Calculated properties

## CdTe in P42/mnm
SOGGA11 results
V/N: 40.5 A^3/atom
measured: CdTe (F-43m): volume 34.01 Å³/atom (diffraction)

## Ca2Y2AgAuTe6 in Amm2, +2% biaxial strain in the (001) plane
GGA-PBEsol results
V/N: 28.7 A^3/atom